DFT results

InAl<sub>2</sub>As<sub>3</sub> (space group Imm2) (at 4 GPa) was studied in HSE06, where its calculated band gap equals 1.95 eV. ordered In<sub>0.5</sub>Al<sub>0.25</sub>Ga<sub>0.25</sub>Sb<sub>0.25</sub>As<sub>0.75</sub> (space group Cm) was studied in HSE06, where its calculated band gap equals 0.53 eV. Within DD-PBE0, Zn2SiO4-III (space group Pnma) (+0.5% biaxial strain in the (010) plane) is found to have a calculated band gap of 6.31 eV. As measured, unstrained Zn2SiO4 (willemite, R-3) has a band gap of 5.4 eV. Within r2SCAN+D3(BJ)-ATM, cubic BAs (space group F-43m) is found to have a calculated band gap of 1.37 eV. Experiment gives it a band gap of 1.82 eV (cubic (zinc blende), single crystal, 300 K, UV-visible absorption). Ta<sub>2</sub>NbSi (space group Ama2) was studied in HSE03+SOC, where its calculated band gap equals 0.00 eV. HfTi<sub>2</sub>Ir<sub>9</sub> (space group P-3m1) was studied in HSE06, where its calculated band gap equals 0.00 eV. Ru<sub>3</sub>Pt<sub>2</sub>Ni (space group P4/mmm) (+1.5% biaxial strain in the (100) plane) was studied in WC, where its calculated band gap equals 0.00 eV. Pb<sub>2</sub>SnSe<sub>3</sub> (space group P2<sub>1</sub>/m) was studied in HISS, where its calculated band gap equals 0.34 eV. Experimentally, Pb2SnSe3 (alloy, Fm-3m) has a band gap of 0.1 eV (film, doped, 2 K, infrared Landau-level magneto-spectroscopy). Within HISS, Y<sub>4</sub>Pt<sub>3</sub>Pd (space group P4/mmm) is found to have a calculated band gap of 0.00 eV. Ti<sub>3</sub>S<sub>2</sub>Se<sub>4</sub> (space group P-3m1) was studied in optB86b-vdW, where its calculated band gap equals 0.00 eV. Within evGW0@r2SCAN, Ge<sub>3</sub>P<sub>4</sub> (space group P-43m) is found to have a calculated band gap of 0.84 eV. HfTiN<sub>2</sub>S (space group I4mm) was studied in HSE06, where its calculated band gap equals 1.72 eV. InAl<sub>2</sub>BN<sub>4</sub> (space group P-42m) (+3.6% uniaxial strain along [001]) was studied in DD-PBE0, where its calculated band gap equals 3.46 eV. LiHfRhSi (space group F-43m) was studied in HSE06, where its calculated band gap equals 2.21 eV. Within PBEsol, ordered Mg<sub>0.6</sub>Zn<sub>0.4</sub>Se<sub>0.4</sub>Te<sub>0.6</sub> (space group Imm2) (on the lattice of Cd3Zn2Se2Te3) is found to have a calculated band gap of 1.54 eV. Within HSE06, stannite Cu2CdSiTe4 (space group I-42m) (-1% uniaxial strain along [100]) is found to have a calculated band gap of 1.30 eV.